Calculated properties

| Crystal | Symmetry | Case | Method | V/N [Å³ per atom] | expt. |
|---|---|---|---|---|---|
| InPd2Au | P4/mmm, no. 123 | - | OFR2 | 16 | - |
| GaAs | P42/mnm, no. 136 | +2.4% biaxial strain in the (001) plane | DFT-PBEsol | 25 | unstrained GaAs (F-43m): volume 22.59 Å³/atom (diffraction) |
| ordered HgTeSe1.5S0.5 | Cm, no. 8 | +1.5% biaxial strain in the (001) plane | PET-OMat-S+D3(BJ) (machine-learned potential) | 27 | - |
| AlInSrTeSe3 | Aem2, no. 39 | - | PET-OMAD-S (machine-learned potential) | 29 | - |
| L12 Pt3Zr | Pm-3m, no. 221 | - | revTPSS | 16 | volume 15.88 Å³/atom (diffraction) |
| CuScOTe | P4/nmm, no. 129 | - | PET-OMAD-S (machine-learned potential) | 17 | - |
| Zn4Sc3Si2 | P-62m, no. 189 | - | hybrid DFT (HSE06) | 17 | - |
| IrCdRbH6 | F-43m, no. 216 | - | PET-MAD-S 1.6 (machine-learned potential) | 12 | - |
| MgCdHg4Te6 | P3m1 | +1% biaxial strain in the (0001) plane | hybrid DFT (HSE06) | 36 | - |
| NiCaBaSbO6 | F-43m, no. 216 | - | PET-OMAD-S (machine-learned potential) | 12 | - |
| GeSiC | P3m1, no. 156 | - | DFT (LDA) | 13 | - |
| ordered Zn0.5Hg0.5Se | Cm, no. 8 | +2% uniaxial strain along [001] | DFT (r2SCAN) | 26 | - |
| ScTiP2 | R-3m | - | DFT-PBEsol | 16 | - |
| TaRhPb | F-43m | - | MS2 | 20 | - |
| InAu2 | Fd-3m, no. 227 | - | r2SCAN+rVV10 | 20 | - |
| HgRuSrH6 | R3m, no. 160 | - | DFT-PBEsol | 11 | - |